Comparing methods with experiment: volume

RbAu5 (P6/mmm). Calculations give 21.28 Å³/atom with GGA-PBEsol, 23.15 Å³/atom with SevenNet-0 (machine-learned potential) and 20.57 Å³/atom with LDA. Measurements give 21.29 Å³/atom (diffraction) and 21.30 Å³/atom (diffraction).

TmAuSn (F-43m). Calculations give 24.74 Å³/atom with MACE-MPA-0 (machine-learned potential), 24.17 Å³/atom with r²SCAN and 24.68 Å³/atom with GGA-PBEsol. Measurements give 23.86 Å³/atom (diffraction).

CsCO2N4 (P-1). Calculations give 15.31 Å³/atom with r²SCAN, 15.41 Å³/atom with GGA-PBEsol and 15.74 Å³/atom with MACE-MPA-0+D3(BJ) (machine-learned potential). In the lab it is 15.01 Å³/atom (153 K, diffraction).

C2H8INS (P21/c). Calculations give 11.86 Å³/atom with r²SCAN+rVV10. Experiment gives 11.91 Å³/atom (150 K, diffraction).

C4H10N4Na2O7 (P-1). Calculations give 9.3 Å³/atom with r²SCAN+rVV10. In the lab it is 9.89 Å³/atom (298 K, diffraction).

Ba6Zn7F26 (C2/m). Calculations give 14.09 Å³/atom with r²SCAN and 13.83 Å³/atom with r²SCAN+rVV10. In the lab it is 14.16 Å³/atom (diffraction).

Ca2Au3In4 (Pnma). Calculations give 23.42 Å³/atom with r²SCAN. In the lab it is 22.93 Å³/atom (diffraction).

PdSeO3 (P21/m). Calculations give 15.01 Å³/atom with r²SCAN+rVV10, 13.65 Å³/atom with LDA and 16.95 Å³/atom with GGA-PBE. Measurements give 15.14 Å³/atom (193 K, diffraction).